BaCoSe4Sn (I-4); DFT-PBE; lattice parameter along the a axis 8.274 angstrom; c 6.319 angstrom; mass density 4.843 g/cm³; mean nearest-neighbour (NN) spacing 2.592 angstrom
ferric orthophosphate (FePO4) (Cmcm), (001)-plane biaxial strain: +2%; DFT-PBE; lattice parameter along the a axis 5.413 angstrom; b-axis lattice constant 8.079 angstrom; c 6.358 angstrom; mass density 3.603 g/cm³; mean nearest-neighbour (NN) spacing 1.616 angstrom; smallest first-neighbour distance of oxygen 1.539 angstrom; vs experiment: FePO4 (Cmcm): a = 5.231, b = 7.774, c = 6.333 Å (neutron powder diffraction, on the paper's own axes); FePO4 (ε, Cmcm): density = 3.84 g/cm³ (metastable high-pressure polymorph)
Si8Ti3Zr (C222), (001)-plane biaxial strain: +0.5%; DFT-PBE; lattice parameter along the a axis 8.435 angstrom; b-axis lattice constant 8.723 angstrom; c 4.874 angstrom; mass density 4.255 g/cm³; mean nearest-neighbour (NN) spacing 2.568 angstrom; smallest first-neighbour distance of titanium 2.555 angstrom
F2Mn4O9Pb2 (C2/m); PBE+U; lattice parameter along the a axis 14.29 angstrom; b-axis lattice constant 3.825 angstrom; c 10.17 angstrom; interaxial angle β in the conventional cell 132.7 deg
CdGeO7SiSn (P1); DFT-PBE; lattice parameter along the a axis 4.811 angstrom; b-axis lattice constant 5.547 angstrom; c 5.604 angstrom; mass density 5.180 g/cm³; mean nearest-neighbour (NN) spacing 1.775 angstrom; smallest first-neighbour distance of oxygen 1.625 angstrom
CdMgO3Zn (Cm), pressure: 4 GPa; DFT-PBEsol; lattice parameter along the a axis 11.00 angstrom; b-axis lattice constant 3.288 angstrom; c 4.669 angstrom; mass density 5.428 g/cm³; mean nearest-neighbour (NN) spacing 1.985 angstrom; smallest first-neighbour distance of magnesium 1.943 angstrom
Pt2SSe3 (P-3m1), P-3m1 order with 25% unlike pairs; PBE+D3(BJ); lattice parameter along the a axis 3.723 angstrom; c 19.10 angstrom; mass density 9.552 g/cm³; mean nearest-neighbour (NN) spacing 2.489 angstrom
AgBiPd2 (Fm-3m); DFT-PBEsol; lattice parameter along the a axis 6.560 angstrom; mass density 12.46 g/cm³; mean nearest-neighbour (NN) spacing 2.841 angstrom
alpha-quartz silicon(IV) oxide, (0001)-plane biaxial strain: +2.4%; DFT-PBEsol; lattice parameter along the a axis 5.077 angstrom; c 5.435 angstrom; mass density 2.467 g/cm³; mean nearest-neighbour (NN) spacing 1.622 angstrom; smallest first-neighbour distance of oxygen 1.622 angstrom; first-shell O bond distance (max.) 1.624 angstrom; vs experiment: unstrained SiO2 (quartz, P3121): a = 4.9, c = 5.4 Å (single crystal); unstrained SiO2 (α-quartz (low quartz), P3121): density = 2.65 g/cm³
bismuth orthotantalate (BiTaO4) (Cmc2_1); DFT-PBE; lattice parameter along the a axis 3.944 angstrom; b-axis lattice constant 15.52 angstrom; c 5.699 angstrom; mass density 8.644 g/cm³; mean nearest-neighbour (NN) spacing 2.040 angstrom; smallest first-neighbour distance of oxygen 1.893 angstrom; vs experiment: BiTaO4 (phase not stated): density = 9.149 g/cm³ (from XRD lattice parameters)
GaO7VZn4 (C2/c); PBE+U; lattice parameter along the a axis 3.257 angstrom; b-axis lattice constant 5.668 angstrom; c 33.25 angstrom; interaxial angle β in the conventional cell 90.10 deg
AlMo3Nb3Pt (R3), -2% uniaxial deformation along [0001]; DFT-PBE; lattice parameter along the a axis 7.257 angstrom; c 8.602 angstrom; mass density 10.01 g/cm³; mean nearest-neighbour (NN) spacing 2.592 angstrom; smallest first-neighbour distance of molybdenum 2.519 angstrom; first-shell Mo bond distance (max.) 3.154 angstrom